We ran PET-OMAD-S+D3(BJ) (machine-learned potential) on the In_Cd defect (next to 3 S and 1 Se) in ordered Cd0.4Zn0.6S0.2Se0.8 in R3m (sublattice concentration 1/8) and found that its ΔE_sub is 0.43 eV. When In substituting for Ga in La2Ni3Ga2 in P21/m (1 in 8) is calculated with GGA-PBEsol, the ΔE_sub is 0.56 eV. We ran r²SCAN on Ti4TaN4 in I4/m and found that its length of lattice vector a is 6.682 Å and its lattice constant c is 4.284 Å. When the Ti_Ru defect in BiRuF6 in R-3 (sublattice concentration 1/4) is calculated with SevenNet-l3i5+D3(BJ) (machine-learned potential), the ΔE_sub is -7.63 eV. When L12 PdCu3 in Pm-3m is calculated with LDA (VWN), the electronic density of states near the Fermi level (within about 0.4 eV) is 0.406 states/eV per atom. We ran HSE on the (11-20) face of Rh3Cu in R-3m (thickness t = 13.3 Å) and found that its work function Φ is 4.49 eV. When the (110) surface of TaPtCuZn in F-43m (8.7 Å film) is calculated with HSE, the work function Φ is 4.47 eV. When Ta substituting for Zr (12-fold site) in Zr5Te4 in I4/m (6.67% Ta) is calculated with r²SCAN, the length of lattice vector a is 10.80 Å, the lattice constant c is 3.885 Å, the doped-site bond distance d_avg, averaged over the 12 nearest neighbours is 3.101 Å and the atomic volume change ΔΩ/Ω0 is -1.004 %. We ran GGA-PBEsol on the (010) face of Mg4La2NiAu in Amm2 (thickness t = 11.0 Å) and found that its work function Φ is 3.26 eV. We ran HLE16 on the Cl_Se defect (site 3 of 7) in ordered In0.25Ga0.75Se0.875S0.125 in P3m1 (sublattice concentration 1/21) (remark: doubtful: the moment doesn't fit the electron count, so bands are partly filled on this k-mesh) and found that its net spin magnetization integrated over the cell is 0.880 μB and its largest local magnetic moment (spin contribution) is 0.101 μB. We ran r²SCAN on the (010) face of CoPd3Ni3 in Imm2 (thickness t = 8.9 Å) and found that its work function Φ is 4.78 eV. We ran r²SCAN on the (100) face of CaPt2Ga2 in P4/nmm (thickness t = 8.2 Å) and found that its work function Φ is 3.82 eV. When Bi2TeO5 in Aem2 is calculated with GW (G0W0@r2SCAN), the calculated widest gap in the density of states around EF is 3.294 eV and the calculated gap between the highest occupied and lowest unoccupied levels is 3.294 eV. Measurements on it find a band gap of 3.21 eV. When the (100) face of La2Ir2Ni in Immm (thickness t = 4.3 Å) is calculated with MACE-MPA-0 (machine-learned potential), the surface energy per unit area is 1.03 J/m^2. When Si substituting for Ga in Y2Cu4GaAl3 in P-4m2 (1 in 4) is calculated with BEEF-vdW (remark: doubtful: it includes the strain energy of another functional's geometry), the ΔE_sub is -0.13 eV. We ran WC on the (111) face of bcc vanadium (thickness t = 16.2 Å) and found that its electronic density of states near the Fermi level (within about 0.2 eV) is 1.675 states/eV per atom. We ran GGA-PBEsol on the neutral Nb_In defect in Nb3In in P4/mmm (32-atom host supercell) and found that its electronic density of states near the Fermi level (within about 0.4 eV) is 0.739 states/eV per atom. When a freestanding sheet of LiAlP2S6 in C2/c (1 ML) is calculated with LDA, the E_vac − E_CBM is 3.88 eV. We ran MACE-MPA-0 (machine-learned potential) on the neutral V_Mo defect (site 1 of 7) in Ti3Mo13 in Amm2 (supercell size: 32 atoms, chemical potential limit: Ti-rich) and found that its E_f is 2.94 eV. We ran HSE on the neutral Sc_Y defect in YScRhPt in P4mm (32-atom host supercell) and found that its electronic density of states near the Fermi level (within about 0.4 eV) is 0.440 states/eV per atom. When the neutral Ge_Si defect (site 2 of 2) in Ge5Si2C in Cm (32-atom supercell, referenced to the pure elements) is calculated with GGA-PBEsol, the E_f is 0.06 eV. When the (100) surface of Cu3Sn in I4/mmm (3.8 Å film) is calculated with HSE (remark: doubtful), the electronic density of states near the Fermi level (within about 0.2 eV) is 0.324 states/eV per atom. We ran HSE on Fe3Al2 in Fdd2 and found that its electronic density of states near the Fermi level (within about 0.2 eV) is 0.264 states/eV per atom, its spin polarization P close to the Fermi level is -61.44 % and its largest local magnetic moment (spin contribution) is 2.809 μB. When the neutral S_i defect in ordered W0.75Mo0.25S1.25Te0.75 in Pm (24-atom supercell, referenced to the pure elements) is calculated with HSE (remark: doubtful: it includes the strain energy of another functional's geometry), the E_f is 1.50 eV. We ran r²SCAN on the (100) face of AgNbSe3 in Cmcm (thickness t = 5.2 Å) and found that its surface energy per unit area is 0.90 J/m^2. When the (010) face of VMo2 in Cmcm (thickness t = 6.5 Å) is calculated with vdW-DF2 (remark: doubtful: the k-mesh, or the interpolation on it, may be too coarse), the electronic density of states near the Fermi level (within about 0.2 eV) is 1.319 states/eV per atom. When the (11-20) face of LaRhGe in P63/mmc (thickness t = 8.5 Å) is calculated with r²SCAN, the avg. NN distance rNN is 2.600 Å, the geometric slab thickness excluding atomic radii is 6.830 Å and the minimum nearest-neighbour distance is 2.405 Å. We ran r2SCAN+SOC on Sc2TaRh9 in P4/mmm and found that its electronic density of states near the Fermi level (within about 0.4 eV) is 0.838 states/eV per atom. We ran r²SCAN on In substituting for Ca in Ca4Al6O13 in I-43m (1 in 8) and found that its ΔE_sub is 4.64 eV. We ran HSE on ordered FeSi1.5Ge2.5As1.5P2.5 in P1 and found that its median of the energy distribution of optical transitions is 4.494 eV. When the (11-20) surface of 4H-Ag in P63/mmc (8.6 Å film) is calculated with HSE (remark: doubtful: it includes the strain energy of another functional's geometry), the surface energy per unit area is 0.84 J/m^2. Measurements on Ag (Fm-3m) find a mean surface energy of 1.12 J/m² (at the melting point). When the Sn_Sb defect in a sheet of BiSbSeTe2 (sublattice concentration 1/7) is calculated with HSE (remark: doubtful), the ionization energy is 5.29 eV.